MnO (Pbca) by HSE06 => largest atomic magnetic moment 4.00 Bohr magnetons, saturation magnetic polarisation J_s 0.00 T, min(E_non-FM) − E_FM -158 meV per magnetic atom; vs measured: MnO (rock-salt, Fm-3m): ordered moment = 4.7 μB (for Mn)
Rb2SF6 (C2/m, monoclinic) by r²SCAN => ΔE_f -2.3 eV per atom
KNiFeF6 (Pmmm, orthorhombic) by r²SCAN+U => magnetization M 0.0 μB/atom
YbPb (P4/mmm, tetragonal) by r²SCAN => ΔE_f -0.6 eV per atom; vs measured: formation enthalpy = -116.9 kJ/mol (298 K, Knudsen effusion mass spectrometry)
MnV2O6 (I4/mmm) by r²SCAN => magnetization M 0.0 μB/atom
CaZrIr4Si4 (P4/mmm) by r²SCAN => magnetization M 0.0 μB/atom
LiFeO2 (P-31m, trigonal) by r²SCAN+U => magnetization M 0.4 μB/atom
KNaRh4As4 (P4/mmm, tetragonal) by r²SCAN => shear modulus 19 GPa, E 51 GPa
TlAg5Te3 (P2_1/m, monoclinic) by PBE => crystal density 8.20 g/cm^3, E_hull (compound itself excluded from the hull) 27 meV/atom, cohesive energy (E_coh) 2.53 eV per atom, N(E_F) 0.02 per eV per atom
Y3RuI3 (P21/m) by r²SCAN => ΔE_f -1.2 eV per atom
GdRh2Zn (Fm-3m) by PBE => cell volume per atom 17 Å³ per atom
LuB3O6 (Pca2_1, orthorhombic) by r²SCAN => theoretical band gap E_g 6.4 eV
Ta3MoS2 (P4mm, tetragonal) by r²SCAN+rVV10 => magnetization M 0.0 μB/atom
GdAgTl (P6_3/mmc, hexagonal) by PBE => crystal density 10.50 g/cm^3, E_hull (compound itself excluded from the hull) -8 meV/atom, cohesive energy (E_coh) 3.05 eV per atom, N(E_F) 0.73 per eV per atom
HgSeS2 (P-42_1m, tetragonal) by HSE06 => theoretical band gap E_g 1.6 eV
Pd5Cu3 (Im-3m) by r²SCAN => cell volume per atom 14 Å³ per atom
KPb2Br5 (I4/mcm) by r²SCAN+rVV10 => crystal density 5.75 g/cm^3, E_hull (compound itself excluded from the hull) -15 meV/atom, cohesive energy (E_coh) 3.12 eV per atom; vs measured: KPb2Br5 (monoclinic, P21/c): density = 5.619 g/cm³
CaSO4 (R3m, rhombohedral) by r²SCAN => crystal density 2.93 g/cm^3, E_hull (compound itself excluded from the hull) 120 meV/atom, cohesive energy (E_coh) 5.01 eV per atom; vs measured: CaSO4 (Cmcm): cohesive energy = 4.9883 eV per atom (298 K, enthalpy of atomisation at 298.15 K); CaSO4 (anhydrite, Cmcm): density = 2.98 g/cm³
YPdCdGe2 (I-4m2, tetragonal) by r²SCAN => cell volume per atom 19 Å³ per atom
Na2NiO3 (C2/m) by PBE => magnetization M 0.0 μB/atom
NaMnCl3 (Pnma, orthorhombic) by r²SCAN => magnetization M 0.0 μB/atom
Fr2TeAt6 (P6_3mc, hexagonal) by r²SCAN+rVV10 => ΔE_f -0.8 eV per atom
KTaS3 (P2_1, monoclinic) by r²SCAN+rVV10 => cell volume per atom 25 Å³ per atom
La2Zn17 (R-3m, rhombohedral) by r²SCAN => magnetization M 0.0 μB/atom